DFT results

When tetragonal Ag2O2Sr (I41/amd) is calculated with r²SCAN, the E_f is -1.3 eV atom⁻¹.

When tetragonal Ca5O2Sb2 (P4/mmm) (carriers: both) is calculated with HSE06 with spin-orbit coupling where it matters, the electron effective mass m* is 0.26 m₀.

When monoclinic BrClNbO (C2) (gap: HSE06, wavelength: 589, thickness: 500) is calculated with r2SCAN+rVV10, the computed Kane energy at the minimum direct band gap is 0.00 eV.

When CsPd2Bi2 (I4/mmm) is calculated with r2SCAN+rVV10, the E_f is -0.3 eV atom⁻¹.

We ran PBEsol, from the Fermi surface on Zr4P3Te2 (R-3m) and found that its average plasma frequency is 3.33 eV.

When orthorhombic BCoW (Pnma) is calculated with r²SCAN, the V/N is 10 Å^3/atom. When it is measured, the volume is 10.20 Å³/atom (diffraction).

We ran GGA-PBEsol on Li2MnZr2Br12 (P-31m) and found that its fraction of the positive thermal expansion canceled by negative-Grüneisen modes at 300 K (PBEsol) is 0.0 % and its adiabatic compression heating coefficient at 300 K calculated with PBEsol is 25.8 K/GPa.

When NaAuTe (Cmcm) is calculated with r²SCAN, the V/N is 30 Å^3/atom. Experiment gives NaAuTe (P63/mmc) a volume of 25.54 Å³/atom (diffraction).

We ran a sum over the Fermi surface (r2SCAN on LDA's structure, without spin-orbit coupling) on tetragonal Nb2Te (P4/mmm) and found that its average plasma frequency is 3.81 eV, its lowest intraband plasma frequency over all polarization directions is 1.14 eV, its ħω_p (largest principal component) is 4.60 eV, its rms Fermi velocity is 3.87 10⁵ m/s, its ρ_0λ is 15.4 10⁻¹⁶ Ω m² and its ρ_0λ along the optimal transport axis is 10.8 10⁻¹⁶ Ω m².

When monoclinic Nb2Te3 (C2/m) is calculated with r2SCAN+rVV10, from the optical spectrum, the Drude plasma frequency is 1.70 eV.

When monoclinic K2O4W (C2/m) is calculated with r²SCAN, the electronic part of the relative permittivity (ε_el) is 2.53, the lowest optic-mode frequency ω_opt,min is 36 1/cm, the highest zone-centre phonon wavenumber with the longitudinal-optical (LO) correction is 942 1/cm and the frequency of K vibrating in phase with its periodic images is 131 1/cm.

We ran r2SCAN+rVV10 on hemimorphite (Zn4Si2O7(OH)2·H2O) and found that its E_f is -1.9 eV atom⁻¹. In experiments on Zn4Si2O7(OH)2·H2O (Imm2), the formation enthalpy is -3865 kJ/mol for Zn4Si2H4O10 (298.15 K, melt solution calorimetry).

We ran r2SCAN+rVV10 on delafossite CuO2Sc (R-3m) and found that its static dielectric constant κ is 12.

We ran r²SCAN on orthorhombic CuTe and found that its computed bandgap is 0.0 eV.

When half-Heusler AuMgSn (F-43m) is calculated with r²SCAN, the minimum ħω_p over polarizations is 6.78 eV, the solar absorptivity of a planar surface is 34 %, the −ε′/ε″ (633 nm) is 1.34, the optical reflectance for 633 nm light is 62 %, the light transmittance τ_v of a layer of thickness 10 nm under daylight illumination is 69 % and the variation of reflectance R with polarisation at 633 nm is 0 points.

When hexagonal O6RbTa3 (P-62m) is calculated with r2SCAN+rVV10, the E_f is -2.7 eV atom⁻¹.

When SrGeH (Cmcm) is calculated with phonons alone in r2SCAN, at 300 K, the electron MFP at 300 K from r²SCAN is 5.7 nm.

When cubic BeLiPd2 (Fm-3m) is calculated with phonons alone in r2SCAN, at 300 K, the electron MFP at 300 K from r²SCAN is 30.6 nm.

When orthorhombic OTi2Zr (Cmmm) is calculated with r²SCAN, the E_f is -1.6 eV atom⁻¹.

We ran r²SCAN on orthorhombic CaCdNa2Sb2 (Pmc21) and found that its E_f is -0.7 eV atom⁻¹.

When tetragonal H2MgNi (P4/mmm) is calculated with r²SCAN, the V/N is 8 Å^3/atom.

When trigonal Br6Li2Pd (P-31m) is calculated with r2SCAN+rVV10, the lowest optic-mode frequency ω_opt,min is 51 1/cm, the highest zone-centre phonon wavenumber with the longitudinal-optical (LO) correction is 300 1/cm, the total width of the hyperbolic bands is 44 1/cm and the lowest IR-active phonon frequency is 127 1/cm.

When rhombohedral LiNaNb2O6 (R3) is calculated with r2SCAN, of the electrons alone, at long wavelengths, the index of refraction is 2.184 and the optical anisotropy Δn is 0.076.

When orthorhombic P3Rb2 (Fmmm) is calculated with r2SCAN+rVV10 (remark: without LO-TO splitting), the highest-frequency Γ mode without LO–TO splitting is 521 1/cm.

When MoPoTe (Pnma) is calculated with r²SCAN, the E_f is -0.1 eV atom⁻¹.

We ran r²SCAN on cubic C4MgTa3 (Pm-3m) and found that its α²F-weighted log-average phonon energy from r2SCAN is 26.4 meV, its clean-limit London penetration depth (r2SCAN) is 51 nm, its clean-limit coherence length (r2SCAN) is 93 nm, its superconducting gap variation over the Fermi surface (r2SCAN) is 85 % and its λ_ep⟨(ħω)²⟩ with the r²SCAN functional is 1359 meV².

We ran r²SCAN on shandite-type Pb2Rh3Se2 and found that its V/N is 20 Å^3/atom.

We ran r²SCAN on A15 Nb3Sb and found that its average C_abs/V of a small sphere in water (λ = 700–1350 nm) is 3.6 μm² per μm³ and its average C_abs/V of a small sphere in water (λ = 400–700 nm) is 9.9 μm² per μm³.

We ran GGA-PBE on tetragonal C4MoTi3 (I4/mmm) and found that its E_f is -0.7 eV atom⁻¹.

When tetragonal LuO4Pa (I41/amd) is calculated with r²SCAN, the E_f is -4.0 eV atom⁻¹.

We ran HSE on orthorhombic CaILaO2 (Cmcm) and found that its computed bandgap is 4.6 eV.

We ran r²SCAN on orthorhombic O4ScTa (Pnc2) and found that its E_f is -3.5 eV atom⁻¹.